Computed values

Calculations on Li9SbAs2 (space group Immm) with PBEsol+D3(BJ) yield a hole eff. mass (directional harmonic avg.) of 0.314 m₀ and an energy relative to the composition-weighted average of Li3Sb and Li3As in their Fm-3m forms of 7.989 meV per atom.

Calculations on the neutral Ca self-interstitial in CaPdO3 (space group P6322) (cell size N_atoms = 30) with r2SCAN+SOC yield a net spin magnetic moment per cell of 1.997 μB, a max. atomic spin moment ms of 0.392 μB and a maximum magnitude of the site-projected orbital moment of 0.030 μB.

With HSE06, we obtain for the (100) facet of CdZn2O3 (space group I-4m2) (6.6 Å thick film) a calculated Eg of 2.16 eV.

With HSE06, we obtain for substitutional B on the C site in HfNb3CN2 (space group C2) (1 in every 5 substituted) a substitution energy of 0.56 eV.

Calculations on the (010) facet of Hf5C4N (space group Immm) (4.6 Å thick film) with optB88-vdW yield a density of states within about 0.2 eV of the Fermi energy of 0.256 states/eV per atom.

Calculations on Co4Ni3Cu3 (space group P3m1) with r2SCAN yield a density of states within about 0.4 eV of the Fermi energy of 0.808 states/eV per atom, an electron spin polarization in an energy window around EF of -64.32 % and a max. atomic spin moment ms of 1.880 μB.

With r2SCAN+SOC, we obtain for InGaS2Se (space group Cm) a hole eff. mass (directional harmonic avg.) of 0.916 m₀.

Calculations on a neutral Al vacancy (4-fold site) in La2Zn5Al3 (space group P-4m2) (40-site supercell, all Δμ = 0 relative to the elemental phases) with SOGGA (remark: doubtful: it includes the strain energy of another functional's geometry) yield a defect formation energy of 1.51 eV.

With PBEsol, we obtain for TiNbCN (space group I41md) an atomic volume of 10.2 Å3/atom.

Calculations on substitutional Ni on the Pt site (8-fold site) in Y2HfPt3Si4 (space group P-4m2) (1 in every 9 substituted) with PBEsol (remark: doubtful: it relaxed to a cell whose proportions differ from the given one's by over 8%) yield a density of states within about 0.4 eV of the Fermi energy of 0.375 states/eV per atom.

With PBEsol, we obtain for the (110) facet of VIr2Zn (space group P4/mmm) (7.9 Å thick film) a surface energy per unit area of 2.72 J m⁻².

With BEEF-vdW, we obtain for Mg3Ag2Ga4Al2 (space group P-3m1) a density of states within about 0.4 eV of the Fermi energy of 0.295 states/eV per atom.

With r2SCAN+SOC, we obtain for a neutral S vacancy (site 2 of 4) in a sheet of Sn2PtS4Se2 (27-atom cell) (remark: doubtful) an E_vac − E_CBM of 4.81 eV.

With LDA, we obtain for a neutral Sr-on-Ca antisite (next to 4 Au, 8 Ca and 1 Sr) in SrCa2Au (space group P4mm) (32-atom cell, from the pure elements) (remark: doubtful: it includes the strain energy of another functional's geometry) a defect formation energy of 0.00 eV.

With r2SCAN+D3(BJ), we obtain for InGaTe5 (space group Cmc21) a formation enthalpy of -0.29 eV atom⁻¹.

Calculations on a (100)-oriented slab of VRh2 (thickness of about 10 Å, with substitution of the outermost Rh by Pt) with TM yield an E_vac − EF of 4.82 eV.

With r2SCAN, we obtain for substitutional P on the O site (4-fold site) in fergusonite lutetium orthoniobate (12.5% P doping) (remark: doubtful) a calculated width of the largest electronic gap close to EF of 0.758 eV.

Calculations on a neutral O vacancy (2-fold site) in K2MoO3S (space group C2/m) (cell size N_atoms = 28) with PBEsol (remark: doubtful) yield a calculated width of the largest electronic gap close to EF of 1.649 eV.

With HSE06, we obtain for the (101) surface of ScTa4Fe5 (space group P4/mmm) (8.9 Å film) a density of states within about 0.2 eV of the Fermi energy of 0.394 states/eV per atom, an electron spin polarization in an energy window around EF of 29.94 % and a max. atomic spin moment ms of 2.867 μB.

Calculations on a neutral Ba vacancy (site 1 of 2) in Ba3YHf2O9 (space group P-3m1) (cell size N_atoms = 30) with r2SCAN yield a density of states within about 0.4 eV of the Fermi energy of 0.863 states/eV per atom.

Calculations on a (100) film of MgLa2P2 (about 12 Å thick (on the ordered crystal's own axes), with Sc for the outermost La) with PBEsol+SOC yield a density of states within about 0.2 eV of the Fermi energy of 0.565 states/eV per atom.

Calculations on Zr4Ag3 (space group I4/mmm) with r2SCAN yield a formation enthalpy of -0.10 eV atom⁻¹.

With SevenNet-l3i5 (machine-learned potential), we obtain for substitutional Ru on the Ir site in IrPt2 (space group P-3m1) (1 in every 9 substituted) a substitution energy of 0.05 eV.

With SevenNet-l3i5 (machine-learned potential), we obtain for a neutral O interstitial in Cu2In3Ga (space group P-4m2) (24-atom cell, from the pure elements) a defect formation energy of -1.44 eV.

With r2SCAN, we obtain for substitutional Fe on the Mn site in MnAgAl2 (space group P4/mmm) (1 in every 8 substituted) a lattice parameter along the a axis of 2.813 Å, a cell parameter along the c axis of 7.514 Å, an average of the 12 shortest interatomic distances from the doping site of 2.675 Å and a lattice volume change on a per-atom basis of -0.579 %.

With TM, we obtain for the (110) facet of V3Au2 (space group I4/mmm) (4.3 Å thick film) a density of states within about 0.2 eV of the Fermi energy of 0.936 states/eV per atom.

Calculations on substitutional Ni on the Pb site in rock-salt lead monoselenide (1 in every 16 substituted) with DSH yield a calculated width of the largest electronic gap close to EF of 0.678 eV, a calculated HOMO-LUMO energy gap ΔEHL of 0.678 eV, a net spin magnetic moment per cell of 2 μB and a max. atomic spin moment ms of 1.836 μB. Experimentally, undoped PbSe (Fm-3m) has a band gap of 0.27 eV (powder, diffuse reflectance).

With HSE06, we obtain for the (100) facet of Sc5In2Al (space group I4/mmm) (11.1 Å thick film) a calculated Eg of 0.00 eV.

Calculations on a neutral O vacancy (site 4 of 4) in TaNbO4 (space group I41) (24-atom cell) with DD-r2SCANH+SOC yield a calculated width of the largest electronic gap close to EF of 0.695 eV and a calculated HOMO-LUMO energy gap ΔEHL of 0.695 eV.

With PBEsol, we obtain for FrCs2NbO4 (space group I-42m) a formation enthalpy of -2.17 eV atom⁻¹.

With r2SCAN+SOC, we obtain for the (11-20) surface of PtPd (space group P-6m2) (4.1 Å film) an E_vac − EF of 4.95 eV.

Calculations on YbMgGe (space group Pnma) with r2SCAN yield an atomic volume of 22.3 Å3/atom.